We ran r²SCAN+rVV10 on BeSi7B55As7 [P1] and found that its atomic volume is 9.8 Å³/atom.

We ran DFT-r2SCAN on SiO2 [P6/mcc] and found that its atomic volume is 14.2 Å³/atom. Experiment gives SiO2 (P3221) a volume of 12.55 Å³/atom (diffraction).

When Ba3Bi2O [Pbam] is calculated with r²SCAN+rVV10, the atomic volume is 35.1 Å³/atom.

When Hg3As4O8 [P21/c] is calculated with r²SCAN+rVV10, the atomic volume is 19.3 Å³/atom.

We ran r²SCAN+U on VMoO5F [P-1] and found that its atomic volume is 12.7 Å³/atom.

When Ba4Bi2HgZnO12 [R-3] is calculated with DFT-r2SCAN, the atomic volume is 14.9 Å³/atom.

We ran DFT-r2SCAN on CaSc4B4ON2 [P3m1] and found that its atomic volume is 11.1 Å³/atom.

When WSiP3 [P-3m1] is calculated with rev-vdW-DF2, the atomic volume is 17.9 Å³/atom.

When Li2VF6 [R-3] is calculated with r²SCAN+U+rVV10, the atomic volume is 10.9 Å³/atom.

We ran r²SCAN+U on FeAu2CrO4 [R-3m] and found that its atomic volume is 12.3 Å³/atom.

When BiSb3Te6 [C2/m] is calculated with r²SCAN+rVV10, the atomic volume is 33.5 Å³/atom.

We ran DFT-r2SCAN on Hf7Ni3 [P63mc] and found that its atomic volume is 18.9 Å³/atom.

We ran DFT-r2SCAN on CaPd3O4 [Pm-3n] and found that its atomic volume is 11.9 Å³/atom. Measurements on CaPd3O4 (Pm-3n) find a volume of 11.86 Å³/atom (diffraction).

When Ba2SnSbN [R3m] is calculated with rev-vdW-DF2, the atomic volume is 30.8 Å³/atom.

We ran DFT-r2SCAN on lithium metaarsenate (LiAsO3) [R3c] and found that its atomic volume is 8.6 Å³/atom. Experimentally, LiAsO3 (R-3) has a volume of 9.48 Å³/atom (diffraction).

We ran r²SCAN+rVV10 on LiAgGaAlO4 [Pc] and found that its atomic volume is 11.8 Å³/atom.

We ran DFT-r2SCAN on Cu2InBSe4 [I-4] and found that its atomic volume is 20.6 Å³/atom.

We ran r²SCAN+rVV10 on InAl2BiSb2 [I-4m2] and found that its atomic volume is 31.8 Å³/atom.

When GeSbS [P2221] is calculated with r²SCAN+rVV10, the atomic volume is 27.2 Å³/atom.

We ran DFT-r2SCAN on K3MgTiBr9 [P63] and found that its atomic volume is 31.9 Å³/atom.

When Al16Sb15Te [I-43m] is calculated with DFT-r2SCAN, the atomic volume is 29.5 Å³/atom.

We ran DFT-PBEsol on cadmium gallium oxide (CdGa2O4) [R3m] and found that its atomic volume is 11.5 Å³/atom.

We ran r²SCAN+rVV10 on Ta5Sn2Si [I4/mcm] and found that its atomic volume is 17.7 Å³/atom.

We ran DFT-r2SCAN on CoRuBe8AlSi [R3m] and found that its atomic volume is 8.8 Å³/atom.